Computed values

- Ta2CS (space group R-3m, rhombohedral), -2.4% (10-10) biaxial strain: DFT-PBEsol volume 13 Å³ per atom
- CuMgO2 (space group P-6m2, hexagonal), -1% (0001) biaxial strain: DFT (LDA) volume 10 Å³ per atom
- Sr2TiNbO6 (space group P4/mmm), -2% biaxial strain in the (001) plane: DFT-PBE volume 12 Å³ per atom
- RuO2 (space group Pa-3, cubic), at p = 3 GPa: GFN1-xTB (tight binding) volume 10 Å³ per atom [expt.: RuO2 (P42/mnm) at ambient pressure: volume 10.46 Å³/atom (diffraction)]
- ZnAgPt6 (space group P4/mmm, tetragonal), uniaxial strain ε = +0.5% along [100]: PET-OMAD-S (machine-learned potential) volume 15 Å³ per atom
- ZnPbI4 (space group P3m1, trigonal): CHGNet 0.3.0+D3(BJ) (machine-learned potential) volume 36 Å³ per atom
- ordered Zr0.25Ti0.75Si0.75Ge0.25 (space group Pm, monoclinic), -2.25% (001) biaxial strain: PET-OMat-S (machine-learned potential) volume 16 Å³ per atom
- ordered GaP0.5As0.5 (space group P-4m2, tetragonal): PW91 volume 23 Å³ per atom
- Na3V6N11 (space group P4bm), +3.6% biaxial strain in the (100) plane: DFT-r2SCAN volume 14 Å³ per atom
- Ga10CoHo2 (space group I4/mmm, tetragonal): DFT-PBE volume 19 Å³ per atom
- Fe2Co2Pt3 (space group I4mm): DFT-PBE volume 13 Å³ per atom
- AlScO3 (space group R3c, rhombohedral): SevenNet-0+D3(BJ) (machine-learned potential) volume 10 Å³ per atom [expt.: AlScO3 (Pnma): volume 9.30 Å³/atom (diffraction)]
- SiO2 (space group P3121, trigonal), +1.2% (0001) biaxial strain: rigid-ion Morse (force field) volume 13 Å³ per atom [expt.: unstrained SiO2 (P3221): volume 12.57 Å³/atom (diffraction)]
- SnSi2Ge3 (space group Cm), Imm2 order: DFT-PBEsol volume 23 Å³ per atom
- Al2CuAg (space group P-6m2, hexagonal), -1.5% (0001) biaxial strain: DFT-PBEsol volume 14 Å³ per atom
- CuRuTaTi (space group F-43m, cubic), -1.6% (001) biaxial strain: PET-OMAD-S (machine-learned potential) volume 15 Å³ per atom
- RbSrLaTeO6 (space group F-43m): PET-OMAD-S (machine-learned potential) volume 16 Å³ per atom
- Al2GaBN4 (space group Pm, monoclinic): DFT-PBE volume 10 Å³ per atom
- NiCo2Fe3 (space group Cmmm, orthorhombic), -1% (001) biaxial strain: DFT-PBE volume 11 Å³ per atom
- YP (space group Fm-3m): CHGNet 0.3.0 (machine-learned potential) volume 23 Å³ per atom [expt.: volume 22.69 Å³/atom (diffraction)]
- ordered Ga0.5Al0.5N (space group P3m1, trigonal), P3m1 configuration, 33% heteroatomic pairs: PET-OMAD-S+D3(BJ) (machine-learned potential) volume 11 Å³ per atom
- Zr3PbO4F6 (space group Fm-3m, cubic), at p = 12 GPa: PET-OMAD-S (machine-learned potential) volume 11 Å³ per atom
- InAlAsSb (space group P-4m2): TPSS volume 29 Å³ per atom
- SbGaS2Te (space group Imm2): DFT-r2SCAN volume 31 Å³ per atom
- cubic PbCsBr3: PBE+D3(BJ) volume 42 Å³ per atom [expt.: volume 40.45 Å³/atom (diffraction)]
- HfWCN (space group R3m), at 5 GPa: MACE-MPA-0 (machine-learned potential) volume 11 Å³ per atom
- ZrSiO4 (space group P21/c, monoclinic): DFT-r2SCAN volume 10 Å³ per atom [expt.: ZrSiO4 (I41/amd): volume 10.88 Å³/atom (diffraction)]
- BiSb3Te6 (space group R3m, rhombohedral): PET-OMat-S+D3(BJ) (machine-learned potential) volume 32 Å³ per atom
- ordered NbAs0.5P0.5 (space group Cm, monoclinic): DFT-r2SCAN volume 17 Å³ per atom
- GaB2N2P (space group Imm2, orthorhombic): PET-OMAD-S (machine-learned potential) (remark: doubtful: it relaxed to a cell whose proportions differ from the given one's by over 8%) volume 14 Å³ per atom
- WNbSi4 (space group Amm2, orthorhombic): DFT-PBEsol volume 14 Å³ per atom
- MgCu2-type V2Zr, +0.5% (110) biaxial strain: SevenNet-l3i5 (machine-learned potential) volume 17 Å³ per atom [expt.: unstrained V2Zr (Fd-3m): volume 17.09 Å³/atom (diffraction)]